{"formula": "VRuPtAu", "sg": "Pmmm", "case": "+3% biaxial strain in the (100) plane", "xc": "LDA (VWN)", "net magnetization [μB/atom]": 0.1}
{"formula": "Sr2LaRuO6", "sg": "R-3", "xc": "r²SCAN", "remark": "not the ground state", "heat of formation [eV atom⁻¹]": -2.6}
{"formula": "ordered In0.8Al0.2As", "sg": "I-4", "xc": "r²SCAN", "heat of formation [eV atom⁻¹]": -0.4}
{"formula": "TaPd3", "sg": "P63/mmc", "xc": "r²SCAN", "phonon contribution to the basal-plane electrical resistivity at 300 K [μΩ·cm]": 21.33, "e-ph resistivity at 300 K (I ∥ c) [μΩ·cm]": 35.37, "λep": 0.377, "electron mean free path (EMFP) at 300 K [nm]": 9.835}
{"formula": "Sn2Ge3SeTe4", "sg": "R3m", "xc": "TM", "remark": "doubtful: it includes the strain energy of another functional's geometry", "heat of formation [eV atom⁻¹]": -0.2}
{"formula": "FrNa2AsS4", "sg": "I-42m", "case": "+2.25% biaxial strain in the (100) plane, other dimensions held", "xc": "r2SCANh", "calculated Eg [eV]": 3.2}
{"formula": "LiNbIrIn", "sg": "F-43m", "xc": "BLYP", "compression modulus [GPa]": 144}
{"formula": "GeBi2Te4", "sg": "R-3m", "case": "+1.5% uniaxial strain along [1-100]", "xc": "GFN1-xTB (tight binding)", "volume per atom [Å³/atom]": 28, "observed": "unstrained GeBi2Te4 (R-3m): volume = 29.61 Å³/atom (diffraction)"}
{"formula": "Gd2CN2O2", "sg": "P-3m1", "xc": "GGA-PBEsol", "volume per atom [Å³/atom]": 14}
{"formula": "cyclohexasulfur (S)", "case": "at 1 GPa", "xc": "HISS", "calculated minimum vertical band gap [eV]": 3.757}
{"formula": "Ba2TaSnO6", "sg": "P4/mmm", "xc": "HSE06", "lowest zone-centre optic mode frequency (negative when imaginary) [cm^-1]": 71.50}
{"formula": "W4AlGa", "sg": "Cmmm", "xc": "r²SCAN", "volumetric mass density [g/cm3]": 14.87, "average nearest-neighbor distance [Å]": 2.696, "average bond length from Al to its 10 closest atoms [Å]": 2.774, "average bond length from Ga to its 10 closest atoms [Å]": 2.777}
{"formula": "CsRbNa2Se2", "sg": "P4mm", "xc": "HSE06", "remark": "doubtful: it includes the strain energy of another functional's geometry", "heat of formation [eV atom⁻¹]": -1.2}
{"formula": "Sr2NH", "sg": "P-3m1", "xc": "PET-MAD-S 1.6 (machine-learned potential)", "volume per atom [Å³/atom]": 20}
{"formula": "SrMn2Cl6", "sg": "P-31m", "xc": "BEEF-vdW", "heat of formation [eV atom⁻¹]": -1.8}
{"formula": "full-Heusler MnRu2Sb", "xc": "optB86b-vdW+SOC", "calculated Eg [eV]": 0.0}
{"formula": "CuPbF6", "sg": "R-3", "xc": "r²SCAN", "DOS near EF (about ±0.2 eV) [states/eV per atom]": 0.345, "spin polarization P close to the Fermi level [%]": -99.66, "largest atomic spin magnetic moment [Bohr magnetons]": 0.867}
{"formula": "weberite-type La3TaO7", "sg": "Cmcm", "case": "-2% uniaxial strain along [010]", "xc": "HSE06", "calculated minimum vertical band gap [eV]": 5.035, "observed": "unstrained La3TaO7 (orthorhombic weberite, Cmcm): band gap = 4.6 eV"}
{"formula": "ZrTaSi", "sg": "I4/mmm", "xc": "GGA-PBEsol", "remark": "without LO-TO splitting", "highest phonon wavenumber at q = 0 (without LO–TO splitting) [cm^-1]": 355}
{"formula": "Mo2P3", "sg": "P-6m2", "case": "+2.25% biaxial strain in the (0001) plane, other dimensions held", "xc": "r²SCAN", "DOS near EF (about ±0.2 eV) [states/eV per atom]": 0.201, "total energy per atom referenced to zero strain [meV atom⁻¹]": 16.80, "average in-plane stress (σxx + σyy)/2 (tensile > 0) [GPa]": 7.245}
{"formula": "YLuNb2O8", "sg": "Cm", "xc": "MACE-MPA-0 (machine-learned potential)", "heat of formation [eV atom⁻¹]": -3.2}
{"formula": "Ti6HfAl", "sg": "P-6m2", "case": "+1% biaxial strain in the (0001) plane", "xc": "PET-OMat-S (machine-learned potential)", "total energy per atom referenced to zero strain [meV atom⁻¹]": 1.615, "average in-plane stress (σxx + σyy)/2 (tensile > 0) [GPa]": 1.493}
{"formula": "Heusler Co2MnGa", "sg": "Fm-3m", "case": "-1% biaxial strain in the (111) plane", "xc": "GGA-PBEsol", "remark": "without LO-TO splitting", "highest phonon wavenumber at q = 0 (without LO–TO splitting) [cm^-1]": 282, "observed": "Co2MnGa (Fm-3m): highest zone-centre phonon = 260 cm⁻¹ (film, room-temperature infrared reflectance and transmittance)"}
{"formula": "Na2TiF6", "sg": "P-31m", "xc": "GGA-PBEsol", "static dielectric constant ε0": 7}